{"formula": "BeTeO4", "sg": "I-4", "xc": "r2SCANh", "calculated E_g^dir [eV]": 4.668}
{"formula": "α-NaAlO2", "sg": "R-3m", "case": "+2.4% biaxial strain in the (0001) plane, other dimensions held", "xc": "GW (G0W0 from PBEsol)", "calculated E_g^dir [eV]": 6.900}
{"formula": "SnSi9", "sg": "I-4m2", "xc": "PET-MAD-S 1.6 (machine-learned potential)", "G_H [GPa]": 49.34, "Young's modulus E in the Hill approximation [GPa]": 123.0, "stiffness matrix element C11 [GPa]": 151.8, "stiffness matrix element C12 [GPa]": 33.25, "stiffness matrix element C13 [GPa]": 56.25, "stiffness matrix element C33 [GPa]": 130.7}
{"formula": "half-Heusler FeNbSb", "case": "under uniaxial strain of +3% in the [001] direction", "xc": "DFT (PBEsol)", "strain energy per atom [meV per atom]": 13.01, "applied uniaxial stress (σ > 0 for tension) [GPa]": 7.977}
{"formula": "GaInPSb", "sg": "Pmm2", "case": "+2.4% (100) biaxial strain", "xc": "DFT (PBEsol)", "strain energy per atom [meV per atom]": 11.33, "average in-plane stress (tensile positive) [GPa]": 2.625}
{"formula": "Ru2GeSi", "sg": "P4/mmm", "case": "-2% (110) biaxial strain", "xc": "MACE-MPA-0 (machine-learned potential)", "strain energy per atom [meV per atom]": 14.03, "average in-plane stress (tensile positive) [GPa]": -9.031}
{"formula": "h-BN", "sg": "P6_3/mmc", "case": "under uniaxial strain of +1% in the [1-100] direction", "xc": "DFT-LDA", "remark": "doubtful", "harmonic average of the effective mass of holes over crystal directions [m_e]": 0.896}
{"formula": "MgAu2P", "sg": "Pnma", "case": "on the lattice of MgNi2P", "xc": "AM05", "calculated band gap [eV]": 0.0}
{"formula": "hcp Ru", "case": "under an applied pressure of 4 GPa", "measured": "Ru (P63/mmc) at ambient pressure: band gap = 0 eV (a metal, no gap)", "xc": "r2SCAN meta-GGA", "calculated band gap [eV]": 0.0}
{"formula": "SiGe", "sg": "P6_3/mmc", "xc": "PET-MAD-S 1.6 (machine-learned potential)", "G_H [GPa]": 32.68, "Young's modulus E in the Hill approximation [GPa]": 86.79, "relative energy vs. the P3m1 polymorph [meV per atom]": 477.4}
{"formula": "CuTlSe2", "sg": "I-42d", "measured": "volume = 24.81 Å³/atom (diffraction)", "xc": "DFT (PBE)", "mean atomic volume [A^3/atom]": 27}
{"formula": "PdRuSi2", "sg": "P21/m", "case": "+1% biaxial strain in the (001) plane", "xc": "MACE-MPA-0 (machine-learned potential)", "mean atomic volume [A^3/atom]": 14}
{"formula": "Zn2CdMgO4", "sg": "Cm", "xc": "DFT (PBE)", "cell parameter a [Å]": 12.28, "unit-cell edge length b [Å]": 3.375, "unit-cell parameter c [Å]": 5.843, "ρ [g/cm^3]": 5.126, "average nearest-neighbor distance ⟨d_NN⟩ [Å]": 2.021, "angle between the a and c axes of the conventional cell [degrees]": 117.6}
{"formula": "TiHf2CN2", "sg": "Imm2", "xc": "PET-OMAD-S (machine-learned potential)", "mean atomic volume [A^3/atom]": 11}
{"formula": "MoWTaS6", "case": "2D form, biaxial strain ε_∥ = -1.2%", "xc": "r2SCAN meta-GGA", "average nearest-neighbor distance ⟨d_NN⟩ [Å]": 2.406, "thickness between the outermost atoms [Å]": 3.135, "shortest Ta–neighbor distance in the first coordination shell [Å]": 2.430, "maximum distance from Ta to its first-shell neighbors [Å]": 2.467}
{"formula": "Pb3S2Te", "sg": "P-3m1", "xc": "PET-MAD-S 1.6 (machine-learned potential)", "remark": "without LO-TO splitting", "ω_max(Γ) [cm⁻¹]": 211}